Simulation summary

r²SCANh predicts that LaNbO4 [Cmc21] has a calculated lowest direct bandgap of 4.47 eV, a calculated band gap with SOC of 4.28 eV, a ρ_calc of 6.02 g/cm3 and a formation energy with respect to competing phases of 33 meV atom⁻¹. When LaNbO4 (C2/c) is measured, the optical gap is 4.35 eV (from a fit that allows for excitons, at an unstated temperature, by diffuse reflectance, on a powder). When LaNbO4 (monoclinic fergusonite, C2/c) is measured, the band gap is 4.35 eV (powder, UV-vis diffuse reflectance). When LaNbO4 (monoclinic, C2/c) is measured, the density is 5.906 g/cm³ (powder, X-ray density, XRD unit cell).
HSE06 predicts that Al4Ga2Sb3As3 [C2, no. 5] has a calculated lowest direct bandgap of 1.61 eV.
HSE06 gives Ba3GeO4 [Pmn21, no. 31] a calculated lowest direct bandgap of 3.50 eV, a ρ_calc of 5.55 g/cm3 and a formation energy with respect to competing phases of 128 meV atom⁻¹.
HSE06 predicts that Cr3Ga2O12 [R-3, no. 148] has a calculated lowest direct bandgap of 3.70 eV.
HSE06 gives cinnabar HgTe a calculated lowest direct bandgap of 1.19 eV. In the lab, HgTe (zincblende, F-43m) shows a band gap of 0.0 eV (298 K, zero-gap, direct).
HSE06 predicts that KCaH3 [Pnma] has a calculated lowest direct bandgap of 4.52 eV, a ρ_calc of 1.55 g/cm3 and a formation energy with respect to competing phases of 32 meV atom⁻¹.
r²SCAN+U predicts that Nb2Ti3FeO12 [Pmna, no. 53] has a calculated lowest direct bandgap of 1.15 eV.
HSE06 predicts that wurtzite ZnS [P63mc, no. 186] has a calculated lowest direct bandgap of 3.35 eV, a ρ_calc of 4.05 g/cm3 and a formation energy with respect to competing phases of -602 meV atom⁻¹. Measurements on it find a band gap of 3.91 eV (2H, 2 K, gap at Gamma) and a density of 4.09 g/cm³ (wurtzite 2H, X-ray density).
r²SCAN+U predicts that MnLiF3 [Cc, no. 9] has a calculated lowest direct bandgap of 4.29 eV.
r²SCAN+rVV10 gives As2SeS2 [Pnma] a calculated lowest direct bandgap of 2.17 eV.
HSE06 predicts that Cs5GeBi2As [Pnma, no. 62] has a calculated lowest direct bandgap of 0.86 eV, a ρ_calc of 4.94 g/cm3 and a formation energy with respect to competing phases of 13 meV atom⁻¹.
HSE06 gives ZnTl2SiTe4 [I-42m, no. 121] a calculated lowest direct bandgap of 1.00 eV.
HSE06 predicts that Ag5LaBa2Se6 [C2/m, no. 12] has a calculated lowest direct bandgap of 2.13 eV.
HSE06 predicts that Pb2RbCs3Si2 [P-42c, no. 112] has a calculated lowest direct bandgap of 1.26 eV, a calculated band gap with SOC of 1.08 eV and a formation energy with respect to competing phases of 20 meV atom⁻¹.
HSE06 predicts that ZnMgSrN2 [C2/m, no. 12] has a calculated lowest direct bandgap of 1.83 eV.
HSE06 gives HgAg2GeTe2S2 [C2, no. 5] a calculated lowest direct bandgap of 0.86 eV.
r²SCAN+U gives NiN2O6 [P21/c, no. 14] a calculated lowest direct bandgap of 3.37 eV.
HSE06 predicts that CuMgAs [I-4c2, no. 120] has a calculated lowest direct bandgap of 0.77 eV.
HSE06 gives FeOCl-type TiNBr a calculated lowest direct bandgap of 1.60 eV.
r²SCAN+U predicts that MoO2F [P63/m, no. 176] has a calculated lowest direct bandgap of 2.83 eV.
r2SCAN predicts that RbSb2O4(PO4) [C2/c] has a calculated lowest direct bandgap of 3.28 eV.
HSE06 gives IrAsS [Pbca, no. 61] a calculated lowest direct bandgap of 2.56 eV and a calculated band gap with SOC of 2.44 eV.
r²SCAN0 predicts that Sr3Sc2Si3O12 [Ia-3d] has a calculated lowest direct bandgap of 6.62 eV, a calculated band gap with SOC of 6.62 eV, a ρ_calc of 4.29 g/cm3 and a formation energy with respect to competing phases of 3 meV atom⁻¹.
HSE06 predicts that GeSi2O6 [P43212] has a calculated lowest direct bandgap of 6.71 eV.
HSE06 predicts that ordered Cs0.5Rb0.5Pb [I41/acd, no. 142] has a calculated lowest direct bandgap of 0.78 eV and a calculated band gap with SOC of 0.76 eV.
HSE06 gives CdTe [Pa-3, no. 205] a calculated lowest direct bandgap of 0.87 eV. When CdTe (F-43m) is measured, the band gap is 1.45 eV (bulk).
HSEsol predicts that B1 AgF has a calculated lowest direct bandgap of 2.90 eV, a ρ_calc of 7.18 g/cm3 and a formation energy with respect to competing phases of 10 meV atom⁻¹. In experiments on it, the smallest direct gap is 4.63 eV (single crystal, direct transition at zone centre) and the density is 7.076 g/cm³ (293 K).
HSE06 gives Zn2Ge5N8 [Cmc21, no. 36] a calculated lowest direct bandgap of 2.98 eV and a calculated band gap with SOC of 2.97 eV.
HSE06 gives K2HfSi3O9·H2O [P212121, no. 19] a calculated lowest direct bandgap of 6.87 eV.
r2SCAN gives ScGa3S6 [P31] a calculated lowest direct bandgap of 2.28 eV.
HSE06 predicts that ZnSb2Te [R3m, no. 160] has a calculated lowest direct bandgap of 0.49 eV, a ρ_calc of 5.71 g/cm3 and a formation energy with respect to competing phases of 90 meV atom⁻¹.
HSE06 gives GaCuLi2F6 [Pnnm, no. 58] a calculated lowest direct bandgap of 3.59 eV and a calculated band gap with SOC of 3.57 eV.